Computed values

r2SCAN predicts that antifluorite Na2Se [Fm-3m] has an orientation-averaged phonon thermal conductivity at 300 K of 5.475 W m-1 K-1 and a Tr(κL)/3 at 300 K with zero isotopic mass variance of 5.545 W m-1 K-1. PET-OMat-S (machine-learned potential) predicts that zinc-blende cadmium oxide has an orientation-averaged phonon thermal conductivity at 300 K of 20.94 W m-1 K-1 and a Tr(κL)/3 at 300 K with zero isotopic mass variance of 21.99 W m-1 K-1. PET-MAD-S 1.6 (machine-learned potential) predicts that ordered AlP0.5Sb0.5 [No. 26] has an orientation-averaged phonon thermal conductivity at 300 K of 28.11 W m-1 K-1 and a Tr(κL)/3 at 300 K with zero isotopic mass variance of 28.56 W m-1 K-1. PET-OMat-S (machine-learned potential) predicts that InAl2N3 [No. 164] (+1% uniaxial strain along [1-100]) has an orientation-averaged phonon thermal conductivity at 300 K of 9.120 W m-1 K-1, a κ_lat ⊥ c at 300 K of 9.754 W m-1 K-1, a phonon thermal conductivity along the c-axis at 300 K of 7.851 W m-1 K-1 and a Tr(κL)/3 at 300 K with zero isotopic mass variance of 9.125 W m-1 K-1. PET-OMat-S+D3(BJ) (machine-learned potential) predicts that ordered Cd0.25Hg0.75S [No. 121] has an orientation-averaged phonon thermal conductivity at 300 K of 0.954 W m-1 K-1, a κ_lat ⊥ c at 300 K of 0.973 W m-1 K-1, a phonon thermal conductivity along the c-axis at 300 K of 0.915 W m-1 K-1 and a Tr(κL)/3 at 300 K with zero isotopic mass variance of 0.958 W m-1 K-1. In experiments on ZrS2 (P-3m1), the thermal conductivity is 2.22 W/(m K). rev-vdW-DF2 predicts that 1T-zirconium disulfide has an orientation-averaged phonon thermal conductivity at 300 K of 12.09 W m-1 K-1, a κ_lat ⊥ c at 300 K of 16.23 W m-1 K-1, a phonon thermal conductivity along the c-axis at 300 K of 3.800 W m-1 K-1 and a Tr(κL)/3 at 300 K with zero isotopic mass variance of 12.28 W m-1 K-1. PET-OMat-S (machine-learned potential) gives Y3LuNi4Sb4 [P-43m] an orientation-averaged phonon thermal conductivity at 300 K of 4.901 W m-1 K-1 and a Tr(κL)/3 at 300 K with zero isotopic mass variance of 4.975 W m-1 K-1. r2SCAN predicts that Cs2ZnF4 [No. 139] has an orientation-averaged phonon thermal conductivity at 300 K of 1.913 W m-1 K-1, a κ_lat ⊥ c at 300 K of 2.328 W m-1 K-1, a phonon thermal conductivity along the c-axis at 300 K of 1.081 W m-1 K-1 and a Tr(κL)/3 at 300 K with zero isotopic mass variance of 1.914 W m-1 K-1. PET-OMat-S (machine-learned potential) gives Na2Mg2SbAs [P4/nmm] (2 + 2 superlattice) an orientation-averaged phonon thermal conductivity at 300 K of 1.159 W m-1 K-1, a κ_lat ⊥ c at 300 K of 1.429 W m-1 K-1, a phonon thermal conductivity along the c-axis at 300 K of 0.617 W m-1 K-1 and a Tr(κL)/3 at 300 K with zero isotopic mass variance of 1.189 W m-1 K-1. When TiCoSb (F-43m) is measured, the thermal conductivity is 24 W/(m K) (half-Heusler, 298 K). PET-OMAD-S (machine-learned potential) predicts that half-Heusler titanium cobalt antimonide has an orientation-averaged phonon thermal conductivity at 300 K of 18.43 W m-1 K-1 and a Tr(κL)/3 at 300 K with zero isotopic mass variance of 18.77 W m-1 K-1. PET-MAD-S 1.6 (machine-learned potential) predicts that ScAlN2 [P-4m2] (at 2 GPa) has an orientation-averaged phonon thermal conductivity at 300 K of 92.51 W m-1 K-1, a κ_lat ⊥ c at 300 K of 104.5 W m-1 K-1, a phonon thermal conductivity along the c-axis at 300 K of 68.51 W m-1 K-1 and a Tr(κL)/3 at 300 K with zero isotopic mass variance of 92.58 W m-1 K-1. PET-MAD-S 1.6 (machine-learned potential) predicts that TaIrSi [F-43m] (-0.75% biaxial strain in the (001) plane) has an orientation-averaged phonon thermal conductivity at 300 K of 60.14 W m-1 K-1, a κ_lat ⊥ c at 300 K of 59.29 W m-1 K-1, a phonon thermal conductivity along the c-axis at 300 K of 61.82 W m-1 K-1 and a Tr(κL)/3 at 300 K with zero isotopic mass variance of 60.72 W m-1 K-1. PET-OMAD-S (machine-learned potential) predicts that B2NP [No. 122] (+1% uniaxial strain along [100]) has an orientation-averaged phonon thermal conductivity at 300 K of 193.2 W m-1 K-1, a κ_lat ⊥ c at 300 K of 205.4 W m-1 K-1, a phonon thermal conductivity along the c-axis at 300 K of 168.6 W m-1 K-1 and a Tr(κL)/3 at 300 K with zero isotopic mass variance of 206.9 W m-1 K-1. PBEsol gives ordered Si0.625Ge0.375 [No. 215] an orientation-averaged phonon thermal conductivity at 300 K of 74.69 W m-1 K-1 and a Tr(κL)/3 at 300 K with zero isotopic mass variance of 87.37 W m-1 K-1. PET-OMAD-S+D3(BJ) (machine-learned potential) gives ordered Zn0.5Cd0.5Se [No. 156] (3 + 3 superlattice) an orientation-averaged phonon thermal conductivity at 300 K of 3.012 W m-1 K-1, a κ_lat ⊥ c at 300 K of 3.274 W m-1 K-1, a phonon thermal conductivity along the c-axis at 300 K of 2.490 W m-1 K-1 and a Tr(κL)/3 at 300 K with zero isotopic mass variance of 3.069 W m-1 K-1. As measured, BP (F-43m) has a thermal conductivity of 490 W/(m K) (295 K, time-domain thermoreflectance), a thermal conductivity of 490 W/(m K) and a thermal conductivity of 350 W/(m K) (300 K). PET-OMat-S (machine-learned potential) predicts that BP [R-3m] has an orientation-averaged phonon thermal conductivity at 300 K of 352.8 W m-1 K-1, a κ_lat ⊥ c at 300 K of 377.0 W m-1 K-1, a phonon thermal conductivity along the c-axis at 300 K of 304.4 W m-1 K-1 and a Tr(κL)/3 at 300 K with zero isotopic mass variance of 386.2 W m-1 K-1. Experiment gives GaN (P63mc) a thermal conductivity of 2 W/(cm K) (single crystal, 1e+18 carriers per cm³, in the basal plane, 298 K, n-type, laser flash) and a thermal conductivity of 2 W/(cm K) (single crystal, 1e+18 carriers per cm³, along c, 298 K, n-type, laser flash). Experiment gives unstrained GaN (wurtzite, P63mc) a thermal conductivity of 2.3 W/(cm K) (298 K). PET-OMat-S (machine-learned potential) predicts that cubic gallium nitride (+1.5% uniaxial strain along [111]) has an orientation-averaged phonon thermal conductivity at 300 K of 174.6 W m-1 K-1, a κ_lat ⊥ c at 300 K of 177.2 W m-1 K-1, a phonon thermal conductivity along the c-axis at 300 K of 169.4 W m-1 K-1 and a Tr(κL)/3 at 300 K with zero isotopic mass variance of 247.3 W m-1 K-1. PET-OMAD-S (machine-learned potential) predicts that ScInAlN3 [P3m1] (at 2 GPa) has an orientation-averaged phonon thermal conductivity at 300 K of 9.777 W m-1 K-1, a κ_lat ⊥ c at 300 K of 10.10 W m-1 K-1, a phonon thermal conductivity along the c-axis at 300 K of 9.129 W m-1 K-1 and a Tr(κL)/3 at 300 K with zero isotopic mass variance of 9.785 W m-1 K-1. PET-OMat-S (machine-learned potential) predicts that Al3P2As [No. 21] (at 4.5 GPa) has an orientation-averaged phonon thermal conductivity at 300 K of 37.02 W m-1 K-1 and a Tr(κL)/3 at 300 K with zero isotopic mass variance of 37.02 W m-1 K-1. PET-OMAD-S (machine-learned potential) predicts that Ga6P5As [Pmm2] has an orientation-averaged phonon thermal conductivity at 300 K of 34.34 W m-1 K-1 and a Tr(κL)/3 at 300 K with zero isotopic mass variance of 35.62 W m-1 K-1. r2SCAN predicts that chalcopyrite-type zinc silicon phosphide has an orientation-averaged phonon thermal conductivity at 300 K of 27.22 W m-1 K-1, a κ_lat ⊥ c at 300 K of 25.38 W m-1 K-1, a phonon thermal conductivity along the c-axis at 300 K of 30.89 W m-1 K-1 and a Tr(κL)/3 at 300 K with zero isotopic mass variance of 28.21 W m-1 K-1. r2SCAN predicts that KLiBe2P2 [No. 164] has an orientation-averaged phonon thermal conductivity at 300 K of 7.194 W m-1 K-1, a κ_lat ⊥ c at 300 K of 9.793 W m-1 K-1, a phonon thermal conductivity along the c-axis at 300 K of 1.996 W m-1 K-1 and a Tr(κL)/3 at 300 K with zero isotopic mass variance of 7.279 W m-1 K-1. r2SCAN predicts that ordered K0.5Na1.5Se [No. 115] has an orientation-averaged phonon thermal conductivity at 300 K of 1.016 W m-1 K-1, a κ_lat ⊥ c at 300 K of 1.112 W m-1 K-1, a phonon thermal conductivity along the c-axis at 300 K of 0.825 W m-1 K-1 and a Tr(κL)/3 at 300 K with zero isotopic mass variance of 1.019 W m-1 K-1. Experimentally, In0.5Ga0.5Sb (alloy, F-43m) has a thermal conductivity of 0.053 W/(cm K) (polycrystal, 300 K). PBEsol gives ordered In0.5Ga0.5Sb [No. 115] (2 + 2 superlattice) an orientation-averaged phonon thermal conductivity at 300 K of 9.380 W m-1 K-1, a κ_lat ⊥ c at 300 K of 10.18 W m-1 K-1, a phonon thermal conductivity along the c-axis at 300 K of 7.781 W m-1 K-1 and a Tr(κL)/3 at 300 K with zero isotopic mass variance of 9.456 W m-1 K-1.